Computed values

We ran PET-OMat-S (machine-learned potential) on trigonal HfZr3Nb2N6 in P3m1 ((0001) in-plane biaxial strain of -1%) and found that its cell volume per atom is 11.6 Å3/atom. When NiAs-type MgS in P63/mmc is calculated with DFT-PBEsol, the cell volume per atom is 17.5 Å3/atom. Experimentally, MgS (Fm-3m) has a volume of 17.61 Å³/atom (diffraction). When orthorhombic ordered Ge0.25Si0.75O2 in Cmmm ((010) in-plane biaxial strain of +3%) is calculated with PET-MAD-S 1.6 (machine-learned potential), the cell volume per atom is 8.6 Å3/atom. When AgInAsCl in I212121 (-0.5% biaxial strain in the (001) plane) is calculated with SevenNet-0+D3(BJ) (machine-learned potential) (remark: doubtful: it relaxed to a cell whose proportions differ from the given one's by over 8%), the strain-induced change in total energy is 0.208 meV/atom and the average in-plane stress (tensile positive) is -0.241 GPa. When fluorite-type MgF2 is calculated with DFT (LDA), the cell volume per atom is 9.5 Å3/atom. Measurements on MgF2 (P42/mnm) find a volume of 10.73 Å³/atom (diffraction). When Lu5Fe15C4 in P4/mmm is calculated with DFT-PBE, the a is 3.934 Å and the c lattice constant is 19.00 Å. We ran DFT-PBE on hexagonal KI in P63/mmc (under 3 GPa pressure) and found that its a is 4.636 Å, its c lattice constant is 8.316 Å, its density is 3.561 g/cm^3, its average nearest-neighbor distance is 3.389 Å, its d_min(I–first shell) is 3.389 Å and its d_max from I to its first coordination shell is 3.389 Å. In the lab, KI (Fm-3m) at ambient pressure shows a density of 3.1265 g/cm³ (273 K). We ran GW (G0W0 from PBE) on theta-Al2O3 and found that its calculated lowest direct bandgap is 7.548 eV. As measured, Al2O3 (R-3c) has a band gap of 8.8 eV. When CsRb in P4/mmm is calculated with AM05, the near-Fermi-level density of states (DOS, window half-width ≈ 0.2 eV) is 1.037 states/eV per atom and the mean carrier speed at the Fermi energy is 4.729 10⁵ m/s. When orthorhombic ordered Mg0.25Zn0.75Cl2 in Immm is calculated with PET-MAD-S 1.6+D3(BJ) (machine-learned potential), the cell volume per atom is 20.8 Å3/atom. We ran DFT-PBE on rhombohedral Mg6ZnO7 in R-3m (+0.8% strain applied along the [0001] axis) and found that its a is 3.010 Å, its c lattice constant is 52.04 Å, its density is 3.944 g/cm^3, its average nearest-neighbor distance is 2.129 Å, its d_min(Mg–first shell) is 2.114 Å and its d_max from Mg to its first coordination shell is 2.132 Å. When L12 AuCu3 in Pm-3m is calculated with DFT (r2SCAN), the wavenumber of the lowest-lying optical phonon at the Brillouin zone centre (negative if imaginary) is 117.1 cm^-1. We ran DFT-PBE on orthorhombic FeSn2 in Fmmm (+1% strain applied along the [001] axis) and found that its net magnetic moment μ is 0.00 μB per atom. When a 2D sheet of ordered Cd0.5Mg0.5Cl2 is calculated with PW91, the electron affinity (EA) is 3.85 eV. We ran PET-OMat-S (machine-learned potential) on BaNiOSe in Cmcm (remark: without LO-TO splitting) and found that its highest Γ-point phonon frequency is 571 cm^-1. We ran SevenNet-l3i5+D3(BJ) (machine-learned potential) on rhombohedral CuNbO3 in R-3c ((0001) in-plane biaxial strain of -1%) and found that its strain-induced change in total energy is 2.018 meV/atom and its average in-plane stress (tensile positive) is -2.907 GPa.